DFT results

formula; space group; case; functional; remark; result; measured
Zr5SSe9; P3m1; -2% biaxial strain in the (0001) plane; r2SCAN+D3(BJ); -; calculated band gap 0.4 eV; -
ZrCrSb; Pnma; -; r²SCAN; -; "lattice constant a 6.960 Å; lattice constant b 4.146 Å; lattice constant c 8.298 Å; density 7.351 g/cm³; mean distance to the nearest neighbour 2.771 Å; shortest distance from Cr to its first shell of neighbours 2.694 Å"; -
chalcopyrite ZnSiP2; I-42d, no. 122; under biaxial strain of +1.6% in the (001) plane; r²SCAN; -; "hole mass (harmonic mean over directions) 0.281 m_e; energy relative to the unstrained cell 4.339 meV/atom; mean in-plane stress, positive in tension 2.248 GPa"; unstrained ZnSiP2 (I-42d): hole mass 0.4 m_e (300 K, Hall effect)
In3GaAs3Sb; Amm2; -; LDA; -; volume 28 Å³ per atom; -
ZnPb3STe3; R3m, no. 160; in the Hg3ZnSTe3 lattice; HSE06; -; density of states within about 0.2 eV of the Fermi level 0.070 states/eV per atom; -
GaCoF6; R-3; -; r²SCAN; -; "density 4.324 g/cm³; mean distance to the nearest neighbour 1.893 Å; lattice constant a 4.945 Å; lattice constant c 13.20 Å; mean distance from the Ga site to its 6 nearest neighbours 1.890 Å"; -
Cu6Co3TiZr2; Fmmm, no. 69; under biaxial strain of +0.8% in the (001) plane; PBEsol; -; "density of states within about 0.4 eV of the Fermi level 0.380 states/eV per atom; energy relative to the unstrained cell 1.234 meV/atom; mean in-plane stress, positive in tension 1.948 GPa"; -
UAs; P6_3/mmc, no. 194; initialized in the NiAs-type phase; LDA; -; formation energy -0.3 eV per atom; UAs (Fm-3m): formation enthalpy -234.3 kJ/mol, or -1.2142 eV/atom (298 K)
Hg6S4SeTe; Cm, no. 8; -; PET-OMat-S (machine-learned potential); -; lowest optical phonon at the zone centre (negative if imaginary) 14.99 cm⁻¹; -
C8H5NiS5; P21; -; r2SCAN+rVV10; -; volume 14 Å³ per atom; volume 14.36 Å³/atom (293 K, diffraction)
Sr2Fe3O5; Cmmm; no spin; PBEsol; -; volume 13 Å³ per atom; -
AgCu3; P6_3/mmc, no. 194; -; MACE-MPA-0 (machine-learned potential); -; volume 14 Å³ per atom; -
C2I4O2Pt2; C2/c, no. 15; under biaxial strain of -2.25% in the (001) plane; r²SCAN; doubtful; mean electron effective mass 2.30 electron masses; -
SrBi2TiO6; R3; -; HSE06; -; extinction coefficient at 589 nm 0.000; -
fcc Cu; -; uniaxial strain ε = +3% along [001]; PET-OMat-S (machine-learned potential); -; "energy relative to the unstrained cell 2.562 meV/atom; uniaxial stress, positive in tension 2.396 GPa"; -
PtC2O4; P2_1/c, no. 14; -; GW (G₀W₀@HSE06); -; calculated band gap 4.2 eV; -